DFT results

* karelianite (vanadium sesquioxide): PBE0 volume 10.1 Å³ per atom; vs experimental value: volume = 9.91 Å³/atom (diffraction)
* orthorhombic PbVO₃Cl in Pnma: rev-vdW-DF2 formation energy -2.03 eV per atom
* C15 ZrCr₂ in Fd-3m: DFT-PBE lattice constant a 7.136 Å; vs experimental value: a = 7.204 Å (C15)
* B4C in Cm: r²SCAN+D4 longitudinal speed of sound 14.5 km/s, transverse speed of sound 9.20 km/s, Debye temperature 1557 K; vs experimental value: B4C (R-3m): transverse speed of sound = 8.9 km/s (polycrystal, ultrasonic), Debye temperature = 1480 K (polycrystal, from elastic constants, ultrasonic pulse-echo overlap); B4C (rhombohedral, R-3m): longitudinal speed of sound = 13780 m/s (300 K, nominally B4C)
* rhombohedral KIO3 in R3m: HSE06, corrected for spin-orbit coupling formation energy -0.84 eV per atom; vs experimental value: KIO3 (P1): formation enthalpy = -508.4 kJ/mol, or -1.054 eV/atom (298 K)
* cubic double perovskite barium magnesium tungstate, structure relaxed at the r²SCAN level: r²SCAN with independent particles and HSE06's gap, where absorption reaches 1 per μm (remark: by direct transitions alone, 0.31 eV above the indirect gap) theoretical optical gap 4.65 eV
* rhombohedral bismuth: r²SCAN+D4 bulk modulus 32 GPa; vs experimental value: bulk modulus = 31.3 GPa (293 K)
* trigonal manganese(II) bromide (MnBr₂) in P-3m1: vdW-DF-cx spin moment of Mn 4.37 μB; vs experimental value: ordered moment = 5 μB (trigonal, for Mn, 1.35 K)
* DyNiSb in F-43m: LAK (remark: 4f levels left out) theoretical least direct gap 1.31 eV
* LuIr2 in Fd-3m: OFR2 volume 17.1 Å³ per atom; vs experimental value: volume = 17.30 Å³/atom (diffraction)
* CsCl-type TlBr in Pm-3m: vdW-DF2 TO phonon at Γ 31.1 cm⁻¹; vs experimental value: zone-centre TO phonon = 43 cm⁻¹ (infrared reflectivity oscillator fit)
* cattierite (cobalt disulfide): r²SCAN+rVV10 lattice constant a 5.504 Å; vs experimental value: a = 5.535 Å